Simulation summary

MnFeNi2 in P4/mmm
functional: r2SCAN meta-GGA
V/N: 12 Å3/atom

HgHfF₆ in R3̄, rhombohedral
functional: HSE06 hybrid DFT
net spin moment: 0.0 Bohr magnetons per atom

Sr₂YTaO₆ in Fm3̄m, cubic
functional: r2SCANh
net spin moment: 0.0 Bohr magnetons per atom

CuNiGaO₄ in Imma, orthorhombic
functional: r2SCAN meta-GGA
V/N: 10 Å3/atom

Rb₃Mo₂Br₉ in R3m, rhombohedral
functional: r2SCAN+rVV10
calculated smallest direct band-gap energy Eg,dir: 2.27 eV

Fe₅Rh₃ in Im3̄m, cubic
functional: DFT (PBE)
theoretical density: 9.25 g/cm^3
decomposition energy (negative if stable): 13 meV per atom
cohesive energy per atom: 5.25 eV atom⁻¹
total density of states (TDOS) at EF: 0.57 per eV per atom

Mg₂VO₄ in Imma, orthorhombic
functional: r2SCAN meta-GGA
theoretical density: 3.70 g/cm^3
decomposition energy (negative if stable): 18 meV per atom
cohesive energy per atom: 5.62 eV atom⁻¹
lab value: Mg2VO4 (spinel, Fd-3m): density = 3.66 g/cm³ (X-ray density)

C₅H₂NCl₅ in P1, triclinic
functional: r2SCAN+D4
V/N: 18 Å3/atom

RbBi₂F₇ in Cm, monoclinic
functional: r2SCAN+rVV10
net spin moment: 0.0 Bohr magnetons per atom

3R-TaS₂
functional: r2SCAN+rVV10
theoretical density: 6.90 g/cm^3
total density of states (TDOS) at EF: 0.59 per eV per atom
lab value: TaS2 (hexagonal): density = 6.86 g/cm³ (298 K)

CeOCl in P4/nmm, tetragonal
functional: the Hubbard-I limit (on PBEsol, with multiplets scaled to measurement)
valency of the f-element ion within the Hubbard-I approximation: 3
Hubbard-I excitation energy for fⁿ → fⁿ⁺¹ + valence-band hole: 6.9 eV

LuIr5 in F-43m
functional: DFT (PBE)
formation energy per atom: 0.0 eV atom⁻¹

BaZn₄SiP₂ in P4/mmm, tetragonal
functional: r2SCAN meta-GGA
formation energy per atom: -0.5 eV atom⁻¹

Ni₂TaSn in Fm3̄m, cubic
functional: r2SCAN meta-GGA
modulus of elasticity in shear: 53 GPa
Young's modulus of elasticity: 145 GPa

Pb₂O₃ in R3̄, rhombohedral
functional: HSE06 hybrid DFT
calculated VBM–CBM gap: 2.6 eV

K₂PH₂ in Cm, monoclinic
functional: HSE06 hybrid DFT
calculated VBM–CBM gap: 2.5 eV

HoNbRu₄Ge₂ in I4₁/amd, tetragonal
functional: DFT (PBE)
remark: 4f levels left out
calculated smallest direct band-gap energy Eg,dir: 0.07 eV

Ti₃Co₅Ga₂Al in P3m1, trigonal
functional: DFT (PBE)
decomposition energy (negative if stable): 15 meV per atom

Na2TcO4 in Fd-3m, double counting: following, kelvin: 600
functional: PBEsol+DMFT at 600 K, paramagnetic
energy gap from paramagnetic DMFT: 0.0 eV
DMFT mass renormalization: 1.7
DMFT Sommerfeld coefficient Cel/T per formula unit: 36.1 mJ/(mol K²)
largest PM-state long-lived site magnetic moment along one axis calculated with DMFT: 0.7 μ_B
largest unscreened (instantaneous) local moment along one axis within DMFT: 1.74 μ_B

CrAsO₃ in P3̄1c, trigonal
functional: r2SCAN+rVV10
formation energy per atom: -1.9 eV atom⁻¹

AsSeI in P3m1, trigonal
functional: diffusion Monte Carlo on cohesion (with LDA's fixed nodes, against r2SCAN+rVV10)
diffusion Monte Carlo correction to the cohesive energy: -0.26 eV atom⁻¹

Cs3NiCl5 in I4/mcm
functional: DFT (PBE)
maximum local magnetic moment: 1.43 μ_B
volume magnetization μ0M: 0.07 T
magnetic energy difference ΔE = E_other − EFM (lowest-energy other order): 0.0 meV per magnetic atom

CaFeO₃ in R3, rhombohedral
functional: r2SCAN meta-GGA
remark: the magnetic order is undecided
maximum local magnetic moment: 3.79 μ_B
volume magnetization μ0M: 0.00 T
magnetic energy difference ΔE = E_other − EFM (lowest-energy other order): -26 meV per magnetic atom
lab value: CaFeO3 (Pnma): ordered moment = 3.5 μB (for Fe, the larger of two Fe moments, in a spiral model, at 15 K, by neutron diffraction, on a powder)

RhTe₃ in Pnnm, orthorhombic
functional: r2SCAN+rVV10
net spin moment: 0.0 Bohr magnetons per atom